Computed values

| crystal | symmetry | case | experiment | theory | result |
|---|---|---|---|---|---|
| MoPd5Te | P4/mmm | - | - | DFT (r2SCAN) | net magnetization 0.00 μB per atom |
| Mn2FeAlO6 | R3 | - | - | r2SCAN+U | bulk modulus 205 GPa |
| CeMnCo4 | F-43m | - | - | DFT (r2SCAN) | largest atomic magnetic moment 3.96 μ_B; saturation magnetic polarisation J_s 1.25 T; magnitude of the spin polarization at the Fermi level 84 % |
| Ag3AlGe2 | Imma, No. 74 | - | - | DFT (r2SCAN) | atomic volume 18.9 Å3/atom |
| BaCoN | Pnma | - | - | r2SCAN+DMFT at 600 K | relative DMFT spectral weight of the magnetic ions at the poorer gap edge (taken as 0 for no gap or a gap set by a wide band) 0.00 % |
| BaC2 | R-3m, No. 166 | - | - | DD-r2SCANH with spin-orbit coupling | difference between the lowest direct and fundamental band gaps (E_dir − E_g) in DD-r2SCANH 0.51 eV |
| CCr3FeNiSi | F-43m, No. 216 | (311) slab | - | DFT (r2SCAN) | surface energy γ 2.47 J m-2 |
| BaOZn | Cmcm, No. 63 | - | - | DFT (r2SCAN) | ΔE_f -1.68 eV atom⁻¹ |
| spinel MgTi2S4 | Fd-3m | double counting: fixed, bands: pbesol, kelvin: 600 | - | PBEsol+DMFT at 600 K with a fixed double counting, paramagnetic | DMFT spectral gap in the paramagnetic state 0.0 eV; DFT+DMFT mass enhancement factor 1.85; electronic specific heat coefficient γ per formula unit from dynamical mean-field theory 36.7 mJ/(mol K²); largest long-lived local moment of the paramagnet along a single axis from dynamical mean-field theory 0.64 μ_B; maximum root-mean-square z component of the instantaneous local moment in DMFT 1.54 μ_B |
| NiS5Sb2Zn | Cm, No. 8 | - | - | r2SCAN+rVV10 | ΔE_f -0.39 eV atom⁻¹ |
| rocksalt OZn | - | - | OZn (hexagonal): band gap 3.3 eV (4 K, direct) | hybrid DFT (HSE06) | theoretical electronic band gap 2.74 eV |
| ScMoO2 | P-1 | - | - | DFT (r2SCAN) | atomic volume 12.4 Å3/atom |
| La2Tc2O7 | Fd-3m | - | - | DFT (r2SCAN) | atomic volume 13.4 Å3/atom |
| F6GeRb2 | Immm, No. 71 | - | F6GeRb2 (P63mc): volume 16.35 Å³/atom (diffraction) | DFT (r2SCAN) | atomic volume 18.2 Å3/atom |
| Mn2Fe2OsF15 | P21/c | - | - | r2SCAN+U | ΔE_f -2.53 eV atom⁻¹ |
| SiB2O5 | P-1 | no spin | - | r2SCAN+rVV10 | atomic volume 11.4 Å3/atom |